KScHf2O6 (No. 38), at p = 5 GPa by PET-MAD-S 1.6 (machine-learned potential) => cell volume per atom 13.3 Å³/atom
InVC2 (No. 160), (11-20) biaxial strain, ε = +3% by PBEsol => strain-induced change in total energy 16.99 meV/atom, mean in-plane stress (negative in compression) 6.849 GPa
TiSiO4 (No. 5), (001) biaxial strain, ε = +1% by CHGNet 0.3.0 (machine-learned potential) => cell volume per atom 21.0 Å³/atom
InGa3PSb3 (No. 160) by WC (remark: doubtful) => density of states within about 0.2 eV of the Fermi energy 0.033 states/eV per atom
Pd2CuBi (P-6m2) by PBEsol => density of states within about 0.2 eV of the Fermi energy 0.440 states/eV per atom, mean magnitude of the group velocity on the Fermi surface 6.555 10⁵ m/s
τ-Ti3Ni20B6 by PBE => largest local spin magnetic moment μ_spin 0.000 μB
bcc Ta by PBE => cell volume per atom 18.3 Å³/atom [observed: volume = 18.01 Å³/atom (diffraction)]
InGaAl2O6 (R3), -0.8% biaxial strain in the (0001) plane by PBE => effective mass of electrons 0.29 m₀
IrRhAg6 (P-6m2) by PBEsol => enthalpy of formation 0.34 eV atom⁻¹
GeSSe (No. 186) by PBE => theoretical VBM–CBM gap 0.00 eV
CdFeO2 (P4/mmm) by r2SCAN+rVV10 => magnetic moment 0.95 μB/atom
SrTl2 (No. 194) by PBEsol => theoretical VBM–CBM gap 0.00 eV
Ti3Ni3Al2 (No. 6), under uniaxial strain of -1% in the [001] direction by r2SCAN => density of states within about 0.2 eV of the Fermi energy 0.823 states/eV per atom
YGaN2 (No. 156) by LDA => VRH shear modulus G 37.90 GPa, aggregate Young's modulus Y (VRH) 104.1 GPa, C11 197.8 GPa, C12 95.50 GPa, C13 114.4 GPa
Mg3HgSTe3 (No. 25), under uniaxial strain of +0.5% in the [100] direction by PBE => hole eff. mass (directional harmonic avg.) 0.328 m₀
Mg5ZnSe6 (No. 123) by PBE+U+D3(BJ) => cell volume per atom 19.7 Å³/atom
MnCrGa2 (Fm-3m) by LDA => cell volume per atom 12.4 Å³/atom
RbInZr2O6 (No. 121), at p = 4 GPa by HSE06@PBE => theoretical minimum direct band gap 3.264 eV
W2SeTe3 (C2/m) by LDA (remark: doubtful) => effective mass of electrons 0.43 m₀
Sc2CO (No. 187) by r2SCAN => density of states within about 0.2 eV of the Fermi energy 0.036 states/eV per atom
LiAu3 (Pm-3m), on the lattice of NiAu3 by PBEsol => longitudinal sound velocity v_l (polycrystalline) 3.580 km/s, transverse elastic wave velocity in the polycrystal 1.608 km/s, Debye temperature from elastic wave velocities 217.1 K
cubic RbNbO3 by GW (G0W0 from PBE) => theoretical VBM–CBM gap 2.20 eV
Al4Te2SeS (No. 156) by PBE+D3(BJ) => compression modulus 29 GPa
AlWCO (No. 156), in the unit cell of AlWCN by WC => density of states within about 0.2 eV of the Fermi energy 0.548 states/eV per atom, mean magnitude of the group velocity on the Fermi surface 2.449 10⁵ m/s
Sc2Zn2CP2 (No. 187), (0001) biaxial strain, ε = -1.2% by PBE => cell volume per atom 16.8 Å³/atom
BaCu2SnSe4 (No. 40), (001) biaxial strain, ε = -3% by PBE => strain-induced change in total energy 12.09 meV/atom, mean in-plane stress (negative in compression) -2.372 GPa
monoclinic HfO2, at p = 12 GPa by PBEsol => lattice constant a 4.933 Å, length of lattice vector b 5.148 Å, unit-cell edge length c 5.028 Å, crystallographic density D_x 11.06 g/cm^3, mean nearest-neighbour distance 2.030 Å, minimum first-shell distance around O 2.002 Å [observed: HfO2 (P21/c): a = 5.116, b = 5.172, c = 5.295 Å (on the paper's own axes); HfO2 (monoclinic, baddeleyite type, P21/c) at ambient pressure: density = 10.108 g/cm³ (298 K, X-ray density)]
Sb2SeTe2, ultrathin sheet by PBEsol => lowest zone-center optical phonon frequency (negative if imaginary) 50.55 cm-1
hexagonal Ni2In (No. 194), at p = 10 GPa by revPBE => theoretical VBM–CBM gap 0.00 eV
FeAlO3 (R32) by r2SCAN (remark: doubtful) => effective mass of electrons 7.07 m₀
Cs2LiSbBr6 (No. 123) by LDA => enthalpy of formation -1.55 eV atom⁻¹
TaNb2HfC3 (No. 160) by BLYP => density of states within about 0.2 eV of the Fermi energy 0.441 states/eV per atom